DFT results

We ran HSE06+D3 on orthorhombic sodium boride NaB₁₅ (Imma, No. 74) and found that its formation energy is -0.06 eV/atom.
When alpha-BiNbO₄ is calculated with PBE, the formation energy is -2.11 eV/atom.
When CaC2-type LuC2 (I4/mmm) is calculated with revPBE, the formation energy is -0.12 eV/atom. In experiments on it, the formation enthalpy is -117 kJ/mol (298 K).
When O3-LiVO₂ is calculated with r2SCAN+rVV10, the formation energy is -2.59 eV/atom.
We ran SCAN on cubic LaTi₂Al₂₀ intermetallic (Fd-3m, No. 227) and found that its formation energy is -0.27 eV/atom.
We ran optB86b-vdW on O'3-NaNiO₂ (C2/m, No. 12) and found that its formation energy is -1.28 eV/atom.
When chalcopyrite AgGaTe₂ is calculated with revTPSS, the formation energy is -0.18 eV/atom. When it is measured, the formation enthalpy is -140.2 kJ/mol, or -0.3633 eV/atom.
We ran r2SCAN on orthorhombic barium yttrium copper oxide Ba₂YCu₃O₇ (Pmmm, No. 47) and found that its formation energy is -2.06 eV/atom. Measurements on it find a formation enthalpy of -2660 kJ/mol (solution calorimetry).
We ran rVV10 on demicheleite-(I) (BiSI) (Pnma) and found that its formation energy is -0.44 eV/atom. In experiments on it, the formation enthalpy is -116.3 kJ/mol (powder, 298 K, decomposition pressure measurements).
When cerussite (PbCO3) (Pnma) is calculated with revTPSS, the formation energy is -1.35 eV/atom. When it is measured, the formation enthalpy is -699.1 kJ/mol (orthorhombic, 298 K).
When orthorhombic indium telluride In₄Te₃ (Pnnm, No. 58) is calculated with BLYP (remark: it relaxed far from the starting structure), the formation energy is -0.37 eV/atom. In the lab, In4Te3 (Pnnm) shows a formation enthalpy of -235.5 kJ/mol (powder, 298.15 K, bomb calorimetry of the reaction with Te to InTe).
When orthorhombic Cs₂MgGe₃Se₈ (P2₁2₁2₁, No. 19) is calculated with PBE, the formation energy is -0.73 eV/atom.
When layered LiCoO₂ is calculated with MS2, the formation energy is -1.83 eV/atom. Experimentally, it has a formation enthalpy of -679.6 kJ/mol (powder, 300 K).
We ran rVV10 on alpha-Zn₃P₂ and found that its formation energy is -0.19 eV/atom. In experiments on it, the formation enthalpy is -165.3 kJ/mol, or -0.34271 eV/atom (298 K).
We ran LAK on CoBr2 (P-3m1) and found that its formation energy is -0.73 eV/atom. Measurements on it find a formation enthalpy of -220.9 kJ/mol (C6, 298 K).
When cubic cesium sodium bismuth chloride Cs₂NaBiCl₆ (Fm-3m, No. 225) is calculated with PBE, the formation energy is -1.65 eV/atom.
When CrB-type YSi (Cmcm, No. 63) is calculated with revPBE+D3, the formation energy is -0.97 eV/atom. Measurements on YSi (Cmcm) find a formation enthalpy of -135 kJ/mol (298 K).
When B2 RuAl (Pm-3m) is calculated with rVV10, the formation energy is -0.63 eV/atom. In the lab, it shows a formation enthalpy of -124.1 kJ/mol (powder, direct synthesis calorimetry).
When tetragonal europium iridium germanide EuIrGe₃ (I4mm, No. 107) is calculated with BLYP, the formation energy is -0.53 eV/atom.
We ran BEEF-vdW on BaHgSe2 (Pmc21) and found that its formation energy is -1.15 eV/atom.
When MoSi2-type Hf₂Cu is calculated with PBEsol, the formation energy is -0.16 eV/atom.
When NaCl-type NdN is calculated with rev-vdW-DF2, the formation energy is -1.53 eV/atom. As measured, it has a formation enthalpy of -73 kcal/mol (NaCl type).
When rutile ZnF2 (P42/mnm) is calculated with vdW-DF3-opt2, the formation energy is -2.42 eV/atom. As measured, it has a formation enthalpy of -764.4 kJ/mol (298 K, fluorine bomb calorimetry).
We ran BLYP on double perovskite Ca₂AlTaO₆ and found that its formation energy is -3.22 eV/atom.
We ran optB88-vdW on L12 CoPt₃ and found that its formation energy is -0.05 eV/atom.
When monoclinic zirconium selenide ZrSe₃ (P2₁/m, No. 11) is calculated with vdW-DF-cx, the formation energy is -1.10 eV/atom.
When orthorhombic LiGaSe₂ is calculated with r2SCANh, the formation energy is -1.09 eV/atom.
We ran BEEF-vdW on cotunnite-type PbBr2 (Pnma) and found that its formation energy is -0.98 eV/atom. As measured, it has a formation enthalpy of -279 kJ/mol.
We ran PBE on monoclinic thallium chromium selenide TlCr₅Se₈ (C2/m, No. 12) and found that its formation energy is -0.54 eV/atom.
We ran RPBE on EuB6 (Pm-3m) and found that its formation energy is -0.47 eV/atom.
We ran PBEsol on hexagonal RbSc(SeO₃)₂ (P6₃mc, No. 186) and found that its formation energy is -1.81 eV/atom.
We ran PBE0 on Y₃Sc₂Al₃O₁₂ garnet and found that its formation energy is -3.58 eV/atom.